Simulation summary

r2SCANh gives Ge23O44(CO4) [#5] an enthalpy of formation of -1.73 eV per atom.
DFT-r2SCAN predicts that K3GeTe3 [#12] has a modulus of rigidity (G) of 9 GPa and an E of 23 GPa.
Experimentally, Zr2SnC (P63/mmc) has a Young's modulus of 178 GPa. r2SCAN+rVV10 predicts that Zr2SnC MAX phase [#194] has a modulus of rigidity (G) of 89 GPa and an E of 220 GPa.
RPBE gives a (001)-oriented surface of Sc2PtSi [#38] an energy of hydrogen adsorption with the revised Perdew–Burke–Ernzerhof (RPBE) functional of -0.48 eV.